Sr4V2O21Se6 (space group Fdd2)
functional: vdW-DF-cx
formation energy from the elements: -1.86 eV per atom

farringtonite Mg3P2O8
functional: vdW-DF2
formation energy from the elements: -2.82 eV per atom
experimental value: formation enthalpy -3780.7 kJ/mol (298 K)

ZnLiN (space group F-43m)
functional: r2SCAN meta-GGA
formation energy from the elements: -0.38 eV per atom
experimental value: formation enthalpy -137 kJ/mol (powder, high-temperature oxide melt drop solution calorimetry)

Sc5Si3 (space group P63/mcm)
functional: PBE+D3
formation energy from the elements: -0.83 eV per atom
experimental value: formation enthalpy -719.1 kJ/mol, or -0.9316 eV/atom (solute-solvent drop calorimetry at 1473 K)

PbCu2O2 (space group C2/c)
functional: r2SCAN+rVV10, corrected for spin-orbit coupling
formation energy from the elements: -0.76 eV per atom

alpha-MnSO4
functional: r2SCAN+rVV10
formation energy from the elements: -1.77 eV per atom
experimental value: formation enthalpy -1063 kJ/mol (298 K)

ferroelectric Nb2Bi2SrO9
functional: HSE06+D3
formation energy from the elements: -2.36 eV per atom

Nb2Mg4O9 (space group P-3c1)
functional: DFT-LDA
formation energy from the elements: -3.08 eV per atom
experimental value: formation enthalpy -4424 kJ/mol (powder, DSC heat of reaction of MgO with Nb2O5)

cubic HgTe (space group F-43m)
functional: r2SCAN+rVV10
formation energy from the elements: -0.16 eV per atom
experimental value: formation enthalpy -7.6 kcal/mol (298 K)

B2 RuZr (space group Pm-3m)
functional: r2SCAN+D4
formation energy from the elements: -0.71 eV per atom
experimental value: formation enthalpy -137 kJ/mol, or -0.712 eV/atom (calorimetry)

V3LiO8 (space group P21/m)
functional: DFT (PBE)
formation energy from the elements: -2.31 eV per atom

EuF2 (space group Fm-3m)
functional: r2SCAN meta-GGA
formation energy from the elements: -4.09 eV per atom
experimental value: formation enthalpy -1188 kJ/mol

HgF (space group I4/mmm)
functional: revPBE
formation energy from the elements: -1.07 eV per atom
experimental value: formation enthalpy -485.34 kJ/mol for Hg2F2 (298 K)

D022 Al3V
functional: HSE06 hybrid DFT
formation energy from the elements: -0.36 eV per atom
experimental value: formation enthalpy -111 kJ/mol (at 298 K, by calorimetry)

La3Se4 (space group I-43d)
functional: r2SCANh
formation energy from the elements: -2.36 eV per atom
experimental value: formation enthalpy -1340 kJ/mol (298 K)

perite (BiPbO2Cl)
functional: B3LYP
formation energy from the elements: -1.33 eV per atom

delafossite CuLaO2
functional: SCAN
formation energy from the elements: -2.53 eV per atom

Sn4As3 (space group R-3m)
functional: vdW-DF-cx
formation energy from the elements: -0.09 eV per atom

zircon-type VHoO4
functional: BEEF-vdW
formation energy from the elements: -3.07 eV per atom

HgTlCl3 (space group Pnma)
functional: DFT (PBEsol)
formation energy from the elements: -0.81 eV per atom

orthoferrite FeSmO3 (space group Pnma)
functional: vdW-DF3-opt2
formation energy from the elements: -2.60 eV per atom
experimental value: formation enthalpy -1355 kJ/mol (298.15 K, solid-state electrochemical cells and DSC)

orthorhombic perovskite ScNdO3
functional: BEEF-vdW
formation energy from the elements: -3.52 eV per atom

M'-TaYO4
functional: HSE06, corrected for spin-orbit coupling
formation energy from the elements: -3.40 eV per atom
experimental value: formation enthalpy -2067 kJ/mol (M' monoclinic, powder, 298 K, oxide melt solution calorimetry with literature oxide enthalpies)

alpha-alane (AlH3)
functional: r2SCAN meta-GGA
formation energy from the elements: -0.07 eV per atom
experimental value: formation enthalpy -2.73 kcal/mol (298 K)